Crystal; Space group; System; observed; Method; Remark; Result
VZnBaO₄; I4mm; at p = 10 GPa; -; LDA; -; density of states within about 0.2 eV of the Fermi level 0.387 states/eV per atom
GaMgInO4; R3m; -; -; PBEsol; -; "density 5.548 g/cm³; mean distance to the nearest neighbour 1.987 Å; lattice constant a 3.344 Å; lattice constant c 25.30 Å; mean distance from the Mg site to its 4 nearest neighbours 1.984 Å"
TiSrO₃; P6₃/mmc; -; TiSrO3 (Pm-3m): volume = 11.91 Å³/atom (diffraction); MACE-MPA-0 (machine-learned potential); -; volume 12.7 Å³ per atom
HgSnSTe; R3m; -; -; PET-OMAD-S (machine-learned potential); without LO-TO splitting; top optical phonon 215 cm⁻¹
AuNiPdSn; P3m1; -3% biaxial strain in the (11-20) plane; -; PBEsol; doubtful; energy relative to the unstrained cell 10.71 meV/atom
CdPb₃S₄; R3̄m; -; -; PET-MAD-S 1.6 (machine-learned potential); -; energy of formation -0.71 eV per atom
SnGeSb₄Te₈; Cm; uniaxially strained by -1% along [001]; -; PBE; -; "lattice constant a 13.91 Å; lattice constant b 6.157 Å; lattice constant c 12.32 Å; density 5.876 g/cm³; mean distance to the nearest neighbour 2.883 Å; shortest distance from Sn to its first shell of neighbours 2.907 Å"
rocksalt TiN; -; biaxial ε∥ = +2%, (001) plane; unstrained TiN (Fm-3m): volume = 9.49 Å³/atom (diffraction); GFN1-xTB (tight binding); -; volume 9.4 Å³ per atom
Gd3ZnC; Pm-3m; -; -; SevenNet-0 (machine-learned potential); -; lowest optical phonon at the zone centre (negative if imaginary) 54.95 cm⁻¹
Mo2SeS3; -; sheet, +2.4% uniaxial strain along a shortest lattice vector, other dimensions held; -; HSE06@PBE; -; theoretical smallest direct gap 2.149 eV
TiHf₂Se₆; -; two-dimensional structure, in-plane uniaxial ε = +2%, ⊥ shortest lattice translation, other dimensions kept constant; -; LDA; -; density of states within about 0.2 eV of the Fermi level 0.108 states/eV per atom
ordered Ge₁.₅Si₁.₅N₄; P6̄; biaxial ε∥ = +1.2%, (0001) plane; -; PBEsol; -; volume 11.6 Å³ per atom
ordered Si₀.₁Ge₀.₉; Imm2; -; -; GFN1-xTB (tight binding); without LO-TO splitting; top optical phonon 308 cm⁻¹
LaO2; Fm-3m; at 4 GPa; -; PBEsol; -; "density of states within about 0.2 eV of the Fermi level 1.691 states/eV per atom; mean Fermi velocity 1.842 10⁵ m/s"
SbGaN₂; P3m1; -; -; PBE; -; theoretical band gap 0.21 eV
Li₂S; Fm3̄m; with the lattice vectors of Li₂Se; -; PBE; -; theoretical smallest direct gap 3.650 eV
Co₆Cr₆B; Fd3̄m; -; -; PBE; -; volume 10.8 Å³ per atom
ordered AlP₀.₂₅As₀.₇₅; Pmm2; -; -; PBE; -; "shear modulus (Hill average) 41.43 GPa; Young's modulus (Hill average) 104.1 GPa; Poisson's ratio (Hill average) 0.256; Vickers hardness (empirical estimate) 6.257 GPa; longitudinal speed of sound in a polycrystal 6.188 km/s"
Cu₆AsPO₈; P23; -; -; rSCAN; doubtful; density of states within about 0.4 eV of the Fermi level 0.129 states/eV per atom
ordered Mg₀.₂₅Zn₀.₇₅O; P4̄m2; -; Mg0.25Zn0.75O (alloy, P63mc): band gap = 3.83 eV (film, optical absorption); PBE0+D3(BJ); -; theoretical band gap 3.65 eV
B2PN; -; sheet, +1.6% uniaxial strain along a shortest lattice vector, other dimensions held; -; PBE; doubtful: the differences between the cells may be largely numerical noise or rounding; mean electron mass 0.56 electron masses
Cu₂AgPt; R3̄m; -; -; EAM (force field); -; volume 13.8 Å³ per atom
rocksalt InAs; Fm3̄m; -; bulk modulus = 40.6 GPa (rock-salt, high-pressure phase, extrapolated to zero pressure, EDXD); PET-MAD-S 1.6 (machine-learned potential); -; bulk modulus 61 GPa
ordered Sn₀.₇₅Ge₀.₂₅S₂; -; two-dimensional structure, uniaxial strain of +3% parallel to the shortest primitive vector; -; PBEsol+D3(BJ); -; ionization potential 6.65 eV